{"compound": "nickel", "system": "(11-20) surface slab, approx. thickness 8 Å, Pd instead of the outermost Ni", "method": "LDA", "density of states within about 0.2 eV of the Fermi level [states/eV per atom]": 1.966, "spin polarisation near the Fermi level [%]": -84.39, "largest spin moment on one atom [μB]": 0.829}
{"compound": "(001) Ge2Si3 surface", "space_group": "C2/m, #12", "system": "H-capped slab of thickness 10.6 Å", "method": "LDA", "ionization potential [eV]": 4.64}
{"compound": "magnesium cadmium chloride MgCdCl4", "space_group": "C2/m, #12", "system": "freestanding sheet, 2-layer", "method": "PBE+D3(BJ)", "cleavage energy [J/m2]": 0.20}
{"compound": "Fe3PtPd2", "space_group": "P4/mmm", "system": "(110) surface, 5.8 Å film", "method": "GGA-PBE", "magnetic moment [μB/atom]": 1.77}
{"compound": "(001) B20 cobalt monogermanide surface", "system": "4.6 Å slab", "method": "LDA", "work function [eV]": 4.58}
{"compound": "lanthanum thorium tungsten boride LaThW2B8", "space_group": "Amm2, #38", "method": "revTPSS", "calculated band gap [eV]": 0.00}
{"compound": "tantalum tetratelluride", "space_group": "P4/mcc, #124", "method": "LDA", "formation energy [eV/atom]": -0.24}
{"compound": "Ga4P3N", "space_group": "P-43m, #215", "system": "neutral Cu interstitial defect (Cu_i), 32-atom supercell, referenced to the pure elements", "method": "revPBE", "remark": "doubtful: it includes the strain energy of another functional's geometry", "formation energy [eV]": 1.51}
{"compound": "2H-tin disulfide", "space_group": "P-3m1, #164", "system": "freestanding sheet, 4-layer", "method": "r2SCAN+rVV10", "cleavage energy [J/m2]": 0.27}
{"compound": "indium gallium nitride InGaN2", "system": "(11-20) surface slab, roughly 8 angstroms thick, using the ordered phase's crystallographic axes, outermost indium atoms replaced by antimony", "method": "PBE0@PBE", "calculated smallest direct gap [eV]": 2.952}
{"compound": "(001) SiGe surface", "space_group": "Pmma, #51", "system": "H-capped slab of thickness 5.5 Å", "method": "LDA", "calculated band gap [eV]": 1.70, "experiment": "Si0.5Ge0.5 (alloy, amorphous): optical gap = 1.45 eV (film, hydrogenated a-Si,Ge:H, about 50 at.% Ge, glow discharge, Tauc plot)"}
{"compound": "HfSi3C4", "space_group": "P3m1", "method": "GGA-PBE", "volume [Å³/atom]": 11.8}
{"compound": "strontium tin sulfide SrSnS3", "space_group": "Pnma, #62", "system": "(010) surface, 5.8 Å slab", "method": "HSE06@PBE", "calculated smallest direct gap [eV]": 2.607}
{"compound": "L11 NiCu", "space_group": "R-3m", "system": "(10-10) surface, 5.8 Å film", "method": "GGA-PBE", "remark": "doubtful", "magnetic moment [μB/atom]": 0.23}
{"compound": "PbSeO3", "space_group": "P21/m", "system": "sheet, 1 layer", "method": "HSE06@PBE", "ionization potential [eV]": 6.82}
{"compound": "tin carbide", "space_group": "P63mc, #186", "system": "neutral Sn-on-C antisite defect (Sn_C) (site 1 of 3), 36-atom simulation cell, Sn-rich chemical potentials", "method": "PBE+D3(BJ)", "remark": "doubtful: it includes the strain energy of another functional's geometry", "formation energy [eV]": 4.50}
{"compound": "Cd2SrBaNa4Sb4", "space_group": "Pm, #6", "method": "r²SCAN", "volume [Å³/atom]": 30.5}
{"compound": "altaite (lead telluride)", "method": "MACE-MPA-0 (machine-learned potential)", "volume [Å³/atom]": 35.4, "experiment": "volume = 33.36 Å³/atom (120 K, diffraction)"}
{"compound": "potassium tantalum niobium oxide K2TaNbO6", "space_group": "Fm-3m, #225", "system": "neutral vacancy on the Nb sublattice (V_Nb), 40-atom supercell, referenced to the pure elements", "method": "r²SCAN", "formation energy [eV]": 18.76}
{"compound": "WSeTe", "space_group": "P-3m1, #164", "system": "freestanding sheet, 2-layer", "method": "PBE+D3(BJ)", "ionization potential [eV]": 4.07}
{"compound": "SiS2", "system": "sheet", "method": "PBE+D4", "electron affinity [eV]": 3.85}
{"compound": "dicopper antimonide", "space_group": "P4/nmm, #129", "system": "neutral N interstitial defect (N_i), 24 atoms/cell", "method": "r²SCAN", "density of states within about 0.4 eV of the Fermi level [states/eV per atom]": 0.310}
{"compound": "(0001) intermetallic Pt2Al3 surface", "space_group": "P-3m1, #164", "system": "15.7 Å slab", "method": "optB86b-vdW", "calculated band gap [eV]": 0.00}
{"compound": "SnZn2GeN4", "space_group": "Pc, #7", "method": "GGA-PBE", "calculated band gap [eV]": 0.93}
{"compound": "zirconium silicon telluride", "space_group": "P4/nmm, #129", "method": "PBE+D3(BJ)", "lattice constant a [Å]": 3.712, "lattice constant c [Å]": 8.998, "experiment": "a = 3.69, c = 9.496 Å (tetragonal, single crystal)"}
{"compound": "InGaAl4N6", "space_group": "Cm", "system": "neutral Cu interstitial, 36-atom cell", "method": "GGA-PBEsol", "largest shift of a host atom [Å]": 0.172}
{"compound": "GeSi6C", "space_group": "Pm, #6", "system": "Ge-site As (As_Ge), on 1 of 4 sublattice sites", "method": "PET-MAD-S 1.6 (machine-learned potential)", "substitution energy [eV]": 0.15}
{"compound": "tungsten molybdenum silicide W2MoSi6", "system": "(100) surface slab, thickness ≈ 12 Å, indexed as {112} in the underlying tetragonal cell", "method": "GGA-PBE", "work function [eV]": 4.75}
{"compound": "tantalum carbide", "space_group": "I4/mmm, #139", "system": "biaxially strained by -1.6% in the (001) plane", "method": "GGA-PBE", "lattice constant a [Å]": 3.116, "lattice constant c [Å]": 4.498}
{"compound": "2H-tungsten disulfide", "system": "freestanding sheet, 4-layer", "method": "rev-vdW-DF2", "cleavage energy [J/m2]": 0.39}
{"compound": "titanium niobium tantalum carbide TiNb2TaC4", "space_group": "P2/m, #10", "system": "neutral vacancy on the Ta sublattice (V_Ta), 32-atom supercell, referenced to the pure elements", "method": "optB86b-vdW", "remark": "doubtful: it includes the strain energy of another functional's geometry", "formation energy [eV]": 5.64}
{"compound": "gallium aluminum arsenide Ga4AlAs5", "space_group": "R3m, #160", "system": "Ga-site Cd (Cd_Ga) (site 4 of 4), on 1 of 16 sublattice sites", "method": "PET-OMat-S (machine-learned potential)", "substitution energy [eV]": 0.90}